{"compound": "monoclinic Ba2EuNbO6", "space_group": "C2/m, monoclinic", "method": "r2SCAN meta-GGA", "largest local moment [μB]": 5.92, "J_s [T]": 0.45, "energy advantage of parallel spin alignment over the best alternative arrangement [meV per magnetic atom]": 1}
{"compound": "RbLuMg3Se5", "space_group": "P3m1", "method": "r²SCAN+rVV10", "volume [Å³/atom]": 27.4}
{"compound": "cubic Br6Cs2MoNa", "space_group": "Fm-3m, cubic", "method": "HSE06 hybrid DFT", "calculated smallest valence-to-conduction band separation at the same k-point [eV]": 3.12}
{"compound": "Ra2YBiO6", "space_group": "Fm-3m", "method": "r2SCAN meta-GGA", "calculated density [g cm⁻³]": 8.58, "energy relative to competing phases [meV/atom]": -120, "cohesive energy of the solid [eV/atom]": 5.25}
{"compound": "trigonal AgP2RhSe6", "space_group": "P-31c, trigonal", "method": "r²SCAN+rVV10", "calculated density [g cm⁻³]": 5.37, "energy relative to competing phases [meV/atom]": 34, "cohesive energy of the solid [eV/atom]": 3.49}
{"compound": "orthorhombic Ca2CoFeO5", "space_group": "Pmc2_1, orthorhombic", "method": "r2SCAN meta-GGA", "volume [Å³/atom]": 12.4, "measured": "Ca2CoFeO5 (Pbcm): volume 12.24 Å³/atom (293 K, diffraction)"}
{"compound": "rock-salt barium oxide", "space_group": "Fm-3m, cubic", "method": "HSE06's gap, shifted by Allen-Heine-Cardona theory (PBEsol) and a learned potential's expansion (of a structure that only it relaxed)", "calculated energy gap (T = 300 K) [eV]": 3.12, "measured": "band gap 4.2 eV (single crystal)"}
{"compound": "trigonal BiF6NaSr", "space_group": "P3, trigonal", "method": "r2SCAN meta-GGA", "volume [Å³/atom]": 13.7}
{"compound": "trigonal Br12Fe2W", "space_group": "P-31m, trigonal", "method": "r²SCAN+rVV10", "largest local moment [μB]": 3.91, "J_s [T]": 0.00, "energy advantage of parallel spin alignment over the best alternative arrangement [meV per magnetic atom]": -10}
{"compound": "tetragonal Br5Cs3Ni", "space_group": "I4/mcm, tetragonal", "method": "DFT (PBE)", "largest local moment [μB]": 1.38, "J_s [T]": 0.06, "energy advantage of parallel spin alignment over the best alternative arrangement [meV per magnetic atom]": 0.0}
{"compound": "cubic LiMgPdSn", "space_group": "F-43m, cubic", "method": "DFT (PBE)", "calculated density [g cm⁻³]": 6.15, "energy relative to competing phases [meV/atom]": -55, "cohesive energy of the solid [eV/atom]": 3.08, "electronic density of states at the Fermi level N(E_F) [per eV per atom]": 0.28}
{"compound": "rhombohedral B9Ga4N9S4", "space_group": "R-3m, rhombohedral", "method": "r²SCAN+rVV10", "E_f [eV/atom]": -1.20}